First-principles data

Task: estimate the r2SCAN result for ThRu₂Ge₂ (space group I4/mmm).
Answer: DOS near E_F (about ±0.2 eV) 0.440 states/eV per atom, G_VRH 77.70 GPa, Hill-averaged Young's modulus 201.1 GPa, elastic constant C11 254.1 GPa, elastic constant C12 143.5 GPa and elastic constant C13 105.6 GPa

Task: estimate the LDA result for MoRu (space group P6̄m2) (5 GPa).
Answer: DOS near E_F (about ±0.2 eV) 0.889 states/eV per atom and average v_F 5.147 10⁵ m/s

Task: estimate the r2SCAN result for MnCo₂Au (space group Pmm2).
Answer: DOS near E_F (about ±0.2 eV) 0.831 states/eV per atom, average v_F 2.645 10⁵ m/s, spin polarization near the Fermi level -63.67 % and largest single-site spin moment (m_max) 3.746 μ_B

Q: What does PBEsol give for Co₃Fe (space group P3̄m1) (in the Co₃Al lattice)?
A: The DOS near E_F (about ±0.2 eV) is 1.277 states/eV per atom, the average v_F is 2.277 10⁵ m/s, the spin polarization near the Fermi level is -71.06 % and the largest single-site spin moment (m_max) is 2.507 μ_B.

Q: What does r2SCAN give for LuYTi₂O₆ (space group P4/mmm)?
A: The DOS near E_F (about ±0.2 eV) is 0.368 states/eV per atom.

Q: What does r2SCAN give for Ti3CoPd2Ge3 (space group Amm2)?
A: The DOS near E_F (about ±0.2 eV) is 0.699 states/eV per atom.

Q: What does PBEsol give for matlockite-type samarium oxychloride (under biaxial strain of +0.8% in the (110) plane)?
A: The DOS near E_F (about ±0.2 eV) is 2.401 states/eV per atom, the spin polarization near the Fermi level is 100 %, the largest single-site spin moment (m_max) is 4.975 μ_B, the energy relative to the unstrained structure is 1.037 meV/atom and the mean in-plane normal stress in the tension-positive convention is 1.129 GPa.

Task: estimate the revPBE result for hcp cobalt (space group P6₃/mmc).
Answer: DOS near E_F (about ±0.2 eV) 0.898 states/eV per atom, spin polarization near the Fermi level -66.98 % and largest single-site spin moment (m_max) 1.646 μ_B
Experiment gives Co (P63/mmc) an ordered moment of 1.71 μB (powder, for Co).

Task: estimate the revPBE+D3(BJ) result for Laves phase CsBi₂ (space group Fd3̄m) (remark: doubtful).
Answer: DOS near E_F (about ±0.2 eV) 0.728 states/eV per atom

Task: estimate the PBEsol result for Fe4Co3Mn (space group Im-3m).
Answer: DOS near E_F (about ±0.2 eV) 0.708 states/eV per atom, spin polarization near the Fermi level 18.97 %, G_VRH 107.2 GPa, Hill-averaged Young's modulus 276.0 GPa, elastic constant C11 312.6 GPa and elastic constant C12 168.9 GPa

Task: estimate the PBEsol result for NbMoC₂ (space group Pmm2).
Answer: DOS near E_F (about ±0.2 eV) 0.624 states/eV per atom and average v_F 3.647 10⁵ m/s

Task: estimate the LDA result for Fe₄Pd (space group Fmmm).
Answer: DOS near E_F (about ±0.2 eV) 0.973 states/eV per atom, spin polarization near the Fermi level 4.50 % and largest single-site spin moment (m_max) 2.568 μ_B

Task: estimate the r2SCAN result for L1₁-ordered PtCu.
Answer: DOS near E_F (about ±0.2 eV) 0.388 states/eV per atom and average v_F 8.060 10⁵ m/s

Task: estimate the PBEsol result for Al₃AgSn (space group Cm) (10 GPa).
Answer: DOS near E_F (about ±0.2 eV) 0.363 states/eV per atom

Task: estimate the LDA result for In₂GaSeS₃ (space group P3m1).
Answer: DOS near E_F (about ±0.2 eV) 0.423 states/eV per atom

Q: What does SCAN give for TaNbS₅ (space group I4mm)?
A: The DOS near E_F (about ±0.2 eV) is 0.410 states/eV per atom.

Task: estimate the LDA result for gallium-II (space group I4̄3d) (uniaxially strained by +1.6% along [111]).
Answer: DOS near E_F (about ±0.2 eV) 0.412 states/eV per atom

Task: estimate the r2SCAN result for Mn₃RhN (space group Pm3̄m) (6 GPa).
Answer: DOS near E_F (about ±0.2 eV) 1.245 states/eV per atom

Task: estimate the PBE result for Heusler AuCuZn₂ (space group Fm3̄m) (uniaxial [111] strain of +2%, laterally clamped).
Answer: DOS near E_F (about ±0.2 eV) 0.249 states/eV per atom and average v_F 13.49 10⁵ m/s

Task: estimate the PBEsol result for AgInBi₂ (space group P6̄m2) (in the AgInSn₂ lattice) (remark: doubtful).
Answer: DOS near E_F (about ±0.2 eV) 0.488 states/eV per atom

Task: estimate the PBE result for Sc6Lu2CN (space group Fm-3m).
Answer: DOS near E_F (about ±0.2 eV) 1.723 states/eV per atom, G_VRH 27.49 GPa, Hill-averaged Young's modulus 73.74 GPa, elastic constant C11 108.0 GPa, elastic constant C12 62.15 GPa and elastic constant C44 31.03 GPa

Task: estimate the WC result for Mo3NbN4 (space group Pm-3m) (remark: doubtful).
Answer: DOS near E_F (about ±0.2 eV) 0.575 states/eV per atom

Task: estimate the SCAN result for Cd₃B₂Pb₃C₂ (space group P6̄m2) (4 GPa).
Answer: DOS near E_F (about ±0.2 eV) 0.353 states/eV per atom

Q: What does r2SCAN give for manganese bismuth (space group P6₃/mmc) (under biaxial strain of +2.4% in the (0001) plane)?
A: The DOS near E_F (about ±0.2 eV) is 0.371 states/eV per atom, the average v_F is 5.920 10⁵ m/s, the spin polarization near the Fermi level is 0.45 % and the largest single-site spin moment (m_max) is 3.806 μ_B.
In the lab, unstrained MnBi (NiAs type, P63/mmc) shows an ordered moment of 3.95 μB (for Mn, neutron diffraction).

Task: estimate the PBE result for MnAg (space group Pm3̄m) (in the CdAg lattice).
Answer: DOS near E_F (about ±0.2 eV) 0.593 states/eV per atom, average v_F 6.656 10⁵ m/s, spin polarization near the Fermi level -41.79 % and largest single-site spin moment (m_max) 4.270 μ_B

Q: What does revPBE give for IrCoAl₂ (space group I4/mmm)?
A: The DOS near E_F (about ±0.2 eV) is 0.418 states/eV per atom.

Q: What does WC give for CsAgF₃ (space group I4/mcm) (under biaxial strain of +0.8% in the (001) plane)?
A: The DOS near E_F (about ±0.2 eV) is 0.217 states/eV per atom, the energy relative to the unstrained structure is -0.044 meV/atom and the mean in-plane normal stress in the tension-positive convention is 0.357 GPa.

Q: What does r2SCAN give for ordered PdSi₀.₂₅Ge₀.₇₅ (space group Pm) (20 GPa)?
A: The DOS near E_F (about ±0.2 eV) is 0.225 states/eV per atom.

Task: estimate the rVV10 result for CdSnSe2 (space group P-6m2).
Answer: DOS near E_F (about ±0.2 eV) 0.354 states/eV per atom

Q: What does r2SCAN give for rock salt vanadium carbide (in the VN lattice)?
A: The DOS near E_F (about ±0.2 eV) is 0.517 states/eV per atom and the average v_F is 5.049 10⁵ m/s.

Q: What does PBE give for CaRuO₂S (space group P4/mmm) (in the SrRuO₂S lattice)?
A: The DOS near E_F (about ±0.2 eV) is 0.663 states/eV per atom and the spin polarization near the Fermi level is 19.05 %.

Task: estimate the SCAN result for ordered PtPdGe₀.₅Si₁.₅ (space group Pm) (uniaxially strained by -2.4% along [100]).
Answer: DOS near E_F (about ±0.2 eV) 0.258 states/eV per atom